Computed values

compound  symmetry  system  experimental value  method  remark  result
monoclinic Pb4ZnS4Se  Cm, no. 8  at the lattice parameters of Pb4CdS4Se  -  DFT-PBEsol  -  mean nearest-neighbour distance 2.630 angstrom; mean distance between the zinc site and the 6 closest atoms 2.779 angstrom
AlVAs2Br2  I-4m2  -  -  DFT-PBE  doubtful: it includes the strain energy of another functional's geometry  E_f -0.25 eV per atom
KAgGeF6  F-43m  -  -  DFT-PBE  -  electron band mass 0.51 mₑ
orthorhombic InAl2PAs2  Imm2, no. 44  +1.2% isotropic strain within the (010) plane  -  RPBE+D3  -  calculated band gap 1.29 eV
beta-cristobalite silica  I-42d, no. 122  +1.5% isotropic strain within the (001) plane  -  SevenNet-0+D3(BJ) (machine-learned potential)  -  elastic strain energy 0.717 meV/atom; ⟨σ∥⟩ (tension positive) 0.532 GPa
cubic Si4Ge3C  P-43m, no. 215  -  -  GFN1-xTB (tight binding)  -  V/N 19.5 Å³ per atom
trigonal Hg6SeTe5  P3m1, no. 156  +3.6% shear deformation between [1-100] and [0001]  -  DFT-PBEsol  -  elastic strain energy 1.626 meV/atom; shear stress 0.429 GPa
rutile MgF2  P42/mnm  -  band gap 12.4 eV (reflectance)  DFT-HSE06  -  calculated band gap 9.34 eV
diamond-cubic germanium  -  -  volume 22.64 Å³/atom (298 K, diffraction)  DFT-PBEsol  -  V/N 23.0 Å³ per atom
AlSb (aluminum antimonide)  -  2D sheet, in-plane uniaxial ε = +0.75%, ⊥ shortest lattice translation  -  DFT-PBEsol  -  lowest optical-branch frequency at the BZ center (negative for an imaginary mode) 52.29 cm-1
tetragonal YPbPS  P4/mmm, no. 123  -3% isotropic strain within the (001) plane  -  DFT-PBE  -  V/N 23.4 Å³ per atom
InAl2GaS6  R3  +3.6% biaxial strain in the (11-20) plane, other dimensions held  -  PET-MAD-S 1.6+D3(BJ) (machine-learned potential)  -  elastic strain energy 30.29 meV/atom; ⟨σ∥⟩ (tension positive) 6.706 GPa
orthorhombic NbVN2  Pmm2, no. 25  -  -  PET-OMat-S (machine-learned potential)  without LO-TO splitting  highest phonon wavenumber at q = 0 (without LO–TO splitting) 653 cm-1
tetragonal Mn6RuPtC2  P4/mmm, no. 123  -  -  DFT-PBEsol  doubtful  E_f -0.06 eV per atom
orthorhombic Ga2B2N3As  Pmm2, no. 25  at a pressure of 2 GPa  -  rev-vdW-DF2  -  calculated band gap 1.03 eV
hexagonal Ta3ReS8  P-6m2, no. 187  at a pressure of 1.5 GPa  -  DFT-PBE  -  net spin moment 0.00 μ_B/atom